formula, symmetry, system, functional, remark, result, lab value
GaAl2In3N5As, "Cm, monoclinic", -0.5% uniaxial strain along [010], PBEsol, -, atomic volume 14.6 Å³/atom, -
In3Fe2Mn, "P4/mmm, tetragonal", -, r2SCAN, not the ground state; doubtful: it relaxed to a cell whose proportions differ from the given one's by over 8%, lowest optical phonon frequency at Γ (imaginary shown as negative) 60.03 cm-1, -
Zn2CaCs2S4, "C2/m, monoclinic", -, r2SCAN, -, Zn-site bond length averaged over the 4 nearest neighbours 2.389 Å, -
V5NbTa8, "Pm, monoclinic", "-3% uniaxial strain along [100], other dimensions held", MACE-MPA-0 (machine-learned potential), -, strain energy 11.54 meV per atom; axial stress under uniaxial loading (tensile positive) -7.801 GPa, -
Zn4Ru2Y3, "C2/m, monoclinic", +3% biaxial strain in the (001) plane, PET-OMat-S (machine-learned potential), -, atomic volume 20.3 Å³/atom, -
chalcopyrite zinc tin antimonide, -, +2.4% uniaxial strain along [110], r2SCAN, -, unit-cell edge length a 6.386 Å; length of lattice vector c 12.53 Å; crystal density 5.561 g/cm3; average nearest-neighbor distance ⟨d_NN⟩ 2.695 Å; shortest Zn–neighbor distance in the first coordination shell 2.648 Å; longest Zn–neighbour distance in the first coordination sphere 2.669 Å, "unstrained ZnSnSb2 (chalcopyrite, I-42d): a = 6.273, c = 12.546 Å (298 K), density = 5.752 g/cm³ (X-ray)"
dichromium boride (Cr2B), "I4/mcm, tetragonal", -, MS-PBEl, -, atomic volume 9.2 Å³/atom, volume = 9.67 Å³/atom (diffraction)
Sb4S3Se2Te, "P3m1, trigonal", +1.5% uniaxial strain along [1-100], LDA, -, calculated band gap 0.18 eV, -
In3Au4Mn, "I4/mmm, tetragonal", -, PBEsol, -, electronic DOS in a window of about ±0.2 eV centered on the Fermi energy 0.367 states/eV per atom; spin polarisation near the Fermi level -25.84 %; largest atomic spin magnetic moment 3.826 Bohr magnetons; magnetocrystalline anisotropy energy E_MCA (positive favors an easy axis) -0.049 meV per atom; K_u -0.427 MJ/m³; orbital magnetic moment μ_L of the most magnetic species -0.025 Bohr magnetons, -
Pb2SnS3, Pmmn, -, HSE06, -, atomic volume 26.7 Å³/atom, -
1T-PtSe2, P-3m1, -, rev-vdW-DF2, -, atomic volume 20.6 Å³/atom, volume = 20.18 Å³/atom (diffraction)
tungsten disulphide (WS2), "P-6m2, hexagonal", at 3 GPa, HSE06+D3, -, unit-cell edge length a 3.118 Å; length of lattice vector c 6.500 Å; crystal density 7.525 g/cm3; average nearest-neighbor distance ⟨d_NN⟩ 2.382 Å; shortest W–neighbor distance in the first coordination shell 2.382 Å; longest W–neighbour distance in the first coordination sphere 2.382 Å, "WS2 (tungstenite, hexagonal, P63/mmc) at ambient pressure: density = 7.5 g/cm³ (283 K)"